First-principles data

Q: What does HSE06 hybrid DFT give for La substituting for Zr (site 1 of 2) in HfZr3O8 in P-4m2 (16.7% La)?
A: The theoretical largest gap near EF is 5.331 eV and the theoretical energy of the lowest unoccupied state relative to the highest occupied state is 0.000 eV.

In the lab, Mg1 O3 Zn2 (alloy, P63mc) shows a band gap of 3.99 eV (film, optical transmission).
Q: What does revPBE give for the neutral point defect V_O (site 2 of 6) in Mg1 O3 Zn2 in P3m1 (36-atom cell)?
A: The theoretical largest gap near EF is 1.759 eV and the theoretical energy of the lowest unoccupied state relative to the highest occupied state is 1.759 eV.

Task: estimate the DFT (PBEsol) result for the neutral point defect V_N (site 8 of 8) in Ge2 N4 Si1 in Pm (28-atom cell).
Answer: theoretical largest gap near EF 0.631 eV and theoretical energy of the lowest unoccupied state relative to the highest occupied state 0.000 eV

Task: estimate the PBE+D3 result for ordered Ga0.2Al0.8As in Cm.
Answer: theoretical largest gap near EF 1.522 eV and theoretical energy of the lowest unoccupied state relative to the highest occupied state 1.522 eV

Task: estimate the HSEsol result for the point defect Sb_Ni in Ni4 O8 Si1 Ti1 in F-43m (1 in 8).
Answer: theoretical largest gap near EF 2.221 eV, theoretical energy of the lowest unoccupied state relative to the highest occupied state 0.498 eV, net μ_spin per cell 13 μ_B and maximum atom-resolved spin moment 1.686 μ_B

Experimentally, Hf1 O4 Si1 (amorphous) has a band gap of 6.0 eV.
Q: What does PBE0@PBE give for Hf1 O4 Si1 in Cmmm?
A: The theoretical largest gap near EF is 4.486 eV and the theoretical energy of the lowest unoccupied state relative to the highest occupied state is 4.486 eV.

Q: What does DFT (PBEsol) give for the point defect P_S (1-fold site) in a sheet of As2 S1 Se2 (25% P)?
A: The theoretical largest gap near EF is 0.687 eV and the theoretical energy of the lowest unoccupied state relative to the highest occupied state is 0.000 eV.

Experimentally, GeO2 (P3121) has a band gap of 6.6 eV (hexagonal, quartz type).
Q: What does HSE06@PBE give for alpha-quartz GeO2 in P3_121?
A: The theoretical largest gap near EF is 5.292 eV and the theoretical energy of the lowest unoccupied state relative to the highest occupied state is 5.292 eV.